DFT results

- Ta7AlCu6O22 [R-3, #148]: r2SCAN+U bulk modulus B 215 GPa
- WSrO4 [P21/c, #14]: r2SCAN+U cell volume per atom 13.3 Å³ per atom
- NbTeI [P31m], (11-22) surface: r2SCAN+rVV10 γ_surf 0.29 J/m2
- In4Li12Na4GeTe12 [I23, #197]: HSE total magnetic moment per atom 0.00 μ_B/atom
- Re2RuB6 [Cmcm], (310) surface: r²SCAN γ_surf 3.14 J/m2
- ordered GeTe0.75Se0.25 [R3m, #160]: HSE calculated smallest direct band-gap energy Eg,dir 0.48 eV
- TaHfMgN3 [P63mc, #186]: r²SCAN bulk modulus B 245 GPa
- ordered CaSn0.5Ge0.5Te2 [Cm, #8]: r²SCAN G 18 GPa, Young's modulus (Y) 46 GPa
- InSb-IV [Cmcm, #63]: r2SCAN+rVV10, from the Fermi surface average Drude plasma frequency 6.04 eV
- Ti4NbN3 [P63/mmc]: r²SCAN cell volume per atom 11.7 Å³ per atom
- GeS [R-3m, #166], (0001)-oriented surface: r2SCAN+rVV10 valence band maximum below the vacuum level 4.74 eV; vs lab value: GeS (orthorhombic layered, Pnma): ionisation energy 5.74 eV (XPS)
- Be2MgS3 [R3m, #160]: r2SCAN+rVV10 lattice contribution to the thermal conductivity at 300 K, maximized over direction (Boltzmann equation, r2SCAN functional) 9.99 W/(m K)
- RhHfSi [P-62m, #189], spin-orbit: if heavy: Eliashberg theory (on r2SCAN's linear response, with PBEsol's spin-orbit correction) ξ_clean (r²SCAN, incl. spin-orbit coupling correction, if any) 206 nm, relative spread of the superconducting gap over the Fermi surface (r2SCAN, with any SOC correction) 67 %, product λ⟨ω²⟩ of EPC constant and mean square phonon frequency in r2SCAN, with any SOC correction 224 meV²
- GaHg3CuTe5 [C2221, #20], (1 5 0)-oriented surface: r2SCAN+rVV10 (remark: perhaps lowered by a distortion) γ_surf 0.33 J/m2
- HfAlMn2SiN5 [P21, #4]: r²SCAN ΔEf -1.20 eV per atom
- Nb3VO6 [C2221]: r2SCAN+U (remark: the magnetic order is undecided) maximum on-site magnetic moment 1.68 μB, Js 0.20 T, magnitude of the spin polarization at the Fermi level 74 %, ferromagnetic stabilization energy relative to the lowest competing magnetic order 2 meV per magnetic atom
- CdBe3Te4 [I-42m], carriers: holes: PBEsol, with the gap widened to HSE06's ion-clamped dielectric constant (Eg increased to the HSE06 value) 7.1, total (electronic + ionic) dielectric constant with the gap shifted to that of HSE06 8.9
- Ni2TaTe2 [Pnma, #62]: r2SCAN, with independent particles k (film, λ = 365 nm) 2.42, film refractive index at 365 nm 2.88
- AlGa3Cu3 [P-3m1, #164]: r²SCAN rms Fermi velocity 9.81 10⁵ m/s, ħω_p,a 7.29 eV, unscreened plasma frequency along b 7.29 eV, c-axis plasma frequency 5.48 eV
- ScCa2N2 [P-3m1, #164]: r²SCAN total magnetic moment per atom 0.00 μ_B/atom
- α-Ti [P63/mmc]: r²SCAN ΔEf 0.02 eV per atom
- Cs2SeO3 [P-3m1, #164]: r²SCAN G 7 GPa, Young's modulus (Y) 20 GPa
- HgTe2 [Pa-3, #205], (2 0 1)-oriented surface: r2SCAN+rVV10 (remark: perhaps lowered by a distortion) γ_surf 0.26 J/m2
- Al6Mg5O14 [C2/m, #12]: HSE calculated bandgap 6.60 eV
- rock-salt CaO: Slack's formula on r2SCAN's elastic constants Slack-model lattice thermal conductivity κL at 300 K 78.4 W/(m K); vs lab value: thermal conductivity 14 W/(m K) (ceramic, pore-free)
- TiCuO3 [P1, #1]: r2SCAN+U density ρ 5.21 g/cc, signed distance to the hull of all other phases (positive above) 83 meV/atom
- MnCoLa2O6 [P21/c, #14]: r2SCAN+U cell volume per atom 11.8 Å³ per atom
- Cu3BiPb2O7 [Pmmm, #47]: r²SCAN cell volume per atom 13.1 Å³ per atom
- GaPdLi [P-62m, #189]: r²SCAN cell volume per atom 14.1 Å³ per atom
- Sc3As2S [Immm, #71], (0 1 0)-oriented surface: r2SCAN+rVV10 γ_surf 0.88 J/m2
- Mg9Sr8Na7 [P-3m1, #164]: r²SCAN direction-averaged CLTE at 300 K (full QHA with r2SCAN) 30.9 ×10⁻⁶ K⁻¹, degree of cancellation of the positive thermal expansivity contribution by negative-γ phonon modes at T = 300 K (r2SCAN meta-GGA) 0.00 %, (∂T/∂P)_S at 300 K (r2SCAN) 21.4 K/GPa
- Al2AuLi [Fm-3m, #225], (1 0 0)-oriented surface: r²SCAN electron work function 3.44 eV